When a N-on-O substitution (NO) (site 5 of 5) in Ba2TiSnO6 in Pmm2 (1/24 substitution) is calculated with DFT (PBE) (remark: doubtful), the max. atomic spin moment ms is 0.536 Bohr magnetons.
When YCo2Au2As2 in Pm is calculated with DFT (PBEsol) (remark: doubtful), the max. atomic spin moment ms is 0.152 Bohr magnetons.
When Ca2ZnCoSi4O12 in C2 is calculated with HSEsol, the max. atomic spin moment ms is 2.722 Bohr magnetons.
We ran r2SCAN+rVV10 on a 2D slab of rhombohedral chromium trichloride (1 ML) and found that its max. atomic spin moment ms is 2.702 Bohr magnetons.
We ran DFT (PBE) on a Lu-on-Sr substitution (LuSr) in cubic strontium chloride (1/16 substitution) and found that its max. atomic spin moment ms is 0.629 Bohr magnetons.
When O3-type sodium chromium disulfide (11-20) (8.8 Å slab) is calculated with HSEsol, the max. atomic spin moment ms is 2.909 Bohr magnetons.
When a 2D slab of NiSnBr6 in R3 (1 ML) is calculated with HSEsol, the max. atomic spin moment ms is 1.576 Bohr magnetons.
When an Y-on-Hf substitution (YHf) in HfSiC2 in R3m ((0001) biaxial strain ε∥ = +2.25% (ordered-cell indexing), 1 of 7 sublattice sites) is calculated with DFT-LDA, the max. atomic spin moment ms is 0.189 Bohr magnetons.
When a sheet of FeGaCl6 in R3 (2 layers) is calculated with DFT-LDA, the max. atomic spin moment ms is 3.461 Bohr magnetons.
We ran HSE03 on DyNbO4 in P2/c and found that its max. atomic spin moment ms is 4.912 Bohr magnetons.
We ran HSE06 hybrid DFT on Fe2AlGaF10 in C2/m and found that its max. atomic spin moment ms is 3.752 Bohr magnetons.
When MnS (Fm-3m) is measured, the ordered moment is 4.54 μB (powder, for Mn, 4.2 K, neutron diffraction). We ran DFT (PBE) on MnS (manganese(II) sulfide) in R-3m and found that its max. atomic spin moment ms is 4.424 Bohr magnetons.
We ran DFT-LDA on a 2D slab of MnBi2Se2Te2 in R-3m (2L) and found that its max. atomic spin moment ms is 4.359 Bohr magnetons.
When VNbO4 (010) in P2_1/c (4.7 Å slab) is calculated with DFT (PBEsol), the max. atomic spin moment ms is 1.282 Bohr magnetons.
When a 2D slab of CrSiTe3 (chromium silicon telluride) in R-3 (2L) is calculated with HSE06 hybrid DFT, the max. atomic spin moment ms is 3.430 Bohr magnetons.
When a Hf-on-Nb substitution (HfNb) in Li2TaNbO6 in R3 (1/4 substitution) is calculated with DFT (PBE), the max. atomic spin moment ms is 0.097 Bohr magnetons.
Experimentally, Cr2S3 (R-3) has an ordered moment of 1.36 μB (β, for Cr, 4.2 K, Cr II site). We ran AM05 on Cr2S3 (chromium sesquisulfide) in R-3 and found that its max. atomic spin moment ms is 2.410 Bohr magnetons.
When a 2D slab of VSeTe in P-3m1 (4L) is calculated with PBE+D3(BJ), the max. atomic spin moment ms is 0.831 Bohr magnetons.
When Lu2MnS4 in Fd-3m is calculated with DFT (PBE), the max. atomic spin moment ms is 4.667 Bohr magnetons.
We ran DFT-LDA on a 2D slab of CuSiO3 (copper metasilicate) in Pmma (1 ML) (remark: not the ground state) and found that its max. atomic spin moment ms is 0.569 Bohr magnetons.
We ran DFT (PBEsol) on a Te-on-Br substitution (TeBr) in Cs3Rb3Cl3IBr2 in Cmm2 (1/6 substitution) (remark: doubtful) and found that its max. atomic spin moment ms is 0.595 Bohr magnetons.
We ran DFT (PBE) on the neutral Ge vacancy (VGe) in Zr3Ge3N8 in R3 (periodic cell with 28 atoms) and found that its max. atomic spin moment ms is 0.465 Bohr magnetons.
We ran r2SCAN meta-GGA on the neutral In vacancy (VIn) (site 1 of 2) in InAlP2 in P3m1 (periodic cell with 32 atoms) and found that its max. atomic spin moment ms is 0.381 Bohr magnetons.
When CoCl2 (rhombohedral, R-3m) is measured, the ordered moment is 3.1 μB (for Co, neutron diffraction). We ran r2SCAN meta-GGA on CoCl2 (cobalt(II) chloride) in C2/m and found that its max. atomic spin moment ms is 2.613 Bohr magnetons.
When LiFeVO4 in Cmcm is calculated with r2SCAN meta-GGA, the max. atomic spin moment ms is 3.400 Bohr magnetons.
We ran DFT (PBE) on GdAgS2 in R3m and found that its max. atomic spin moment ms is 6.778 Bohr magnetons.
We ran DFT-LDA on CdNiS2 in P3m1 and found that its max. atomic spin moment ms is 0.707 Bohr magnetons.
We ran r2SCAN meta-GGA on a 2D slab of α-titanium tribromide (1 ML) and found that its max. atomic spin moment ms is 0.920 Bohr magnetons.
We ran HSEsol on TiTaO4 in I41md and found that its max. atomic spin moment ms is 0.664 Bohr magnetons.
We ran r2SCAN meta-GGA on a F-on-O substitution (FO) (site 2 of 3) in Li5TaO5 in C2/m (with 20% fluorine) and found that its max. atomic spin moment ms is 0.408 Bohr magnetons.
In experiments on KNiF3 (Pm-3m), the ordered moment is 1.9 μB (perovskite, for Ni, neutron diffraction). We ran DFT (PBEsol) on perovskite potassium nickel trifluoride and found that its max. atomic spin moment ms is 1.500 Bohr magnetons.
Experiment gives CuCl2 (C2/m) an ordered moment of 0.5 μB (monoclinic layered, for Cu, 2 K, neutron powder diffraction). We ran DFT-LDA on tolbachite (cupric chloride) in C2/m and found that its max. atomic spin moment ms is 0.041 Bohr magnetons.